Calculated properties

crystal & space group & case & theory & result & measured \\
\hline
PuNi2Si2 & I4/mmm & - & r2SCAN meta-GGA & ΔH$_{f}$ -0.74 eV atom⁻¹ & - \\
AlGd$_{3}$ & Pm$\bar{3}$m & - & r2SCAN meta-GGA & E$_{form}$ of the lowest-energy stoichiometric antisite pair 1.60 eV & - \\
Al$_{16}$Rh$_{7}$Sc$_{6}$ & Fm$\bar{3}$m & - & r2SCAN meta-GGA & cell volume per atom 16.0 Å³ per atom & - \\
BST 50/50(110) surface & I4mm & - & r2SCAN meta-GGA & surface formation energy 1.16 J m⁻² & - \\
potassium orthotungstate(11$\bar{1}$) surface & C2/m & - & r2SCAN meta-GGA & surface formation energy 0.28 J m⁻² & - \\
Nb$_{4}$O$_{5}$(010) surface & Cmmm & - & r2SCAN meta-GGA & r2SCAN-calculated energy of nondissociative adsorption of H$_{2}$ -0.20 eV & - \\
Ba$_{3}$P$_{3}$Sn & P2$_{1}$/c & - & r2SCAN+rVV10 & density ρ 4.70 g cm⁻³; ΔE vs. competing phases -12 meV per atom; cohesive energy per atom 4.09 eV atom⁻¹ & - \\
Ga$_{2}$O$_{6}$Sr$_{3}$ & I4/mmm & - & HSE06 hybrid DFT & computed min. direct gap 3.59 eV; density ρ 5.54 g cm⁻³; ΔE vs. competing phases 40 meV per atom & - \\
AuKSe & Cmcm & non-spin-polarized & r2SCAN+rVV10 & cell volume per atom 28.5 Å³ per atom & AuKSe (Cmcm): volume 29.27 Å³/atom (diffraction) \\
Cu2CdGeTe3S & Cm & (010) surface & r2SCAN meta-GGA & r2SCAN-calculated energy of nondissociative adsorption of H$_{2}$ -0.08 eV & - \\
InSnTe & R$\bar{3}$m & - & r2SCAN meta-GGA & cell volume per atom 37.2 Å³ per atom & - \\
CdHgMg$_{2}$S$_{4}$ & I$\bar{4}$ & - & r2SCAN+rVV10 & ΔH$_{f}$ -1.06 eV atom⁻¹ & - \\